Computed values

With rev-vdW-DF2, we obtain for orthorhombic GeS [Pnma] (biaxially strained by -1.5% in the (100) plane, cell otherwise fixed) a direction-averaged hole mass m_h (harmonic mean) of 0.443 m_0, a strain energy of 3.733 meV per atom and an average of the two in-plane principal stresses (tension taken as positive) of -1.796 GPa. As measured, unstrained GeS (orthorhombic layered, Pnma) has a hole mass of 2.44 m_e (along c, 77 K, ARPES).
With PBE, we obtain for Cs6O2BrI [P4/mmm] a direction-averaged hole mass m_h (harmonic mean) of 0.930 m_0.
With LDA, we obtain for InGa2AlP4 [Pm] (+1% uniaxial strain along [001]) a direction-averaged hole mass m_h (harmonic mean) of 0.235 m_0.
With LDA, we obtain for AsCa3Sb [Pmm2] (remark: doubtful) a direction-averaged hole mass m_h (harmonic mean) of 0.643 m_0.
With vdW-DF-cx, we obtain for O3W [Pm-3m] (-3% [001] uniaxial strain) (remark: doubtful) a direction-averaged hole mass m_h (harmonic mean) of 1.652 m_0.
Calculations on GaO6Sr2Ta [Fm-3m] with rSCAN (remark: doubtful) yield a direction-averaged hole mass m_h (harmonic mean) of 1.220 m_0.
With GFN1-xTB (tight binding), we obtain for a sheet of WSSe a direction-averaged hole mass m_h (harmonic mean) of 0.772 m_0.
With BLYP, we obtain for GeO4Si [Cc] (+2% isotropic strain within the (100) plane) (remark: doubtful) a direction-averaged hole mass m_h (harmonic mean) of 8.876 m_0.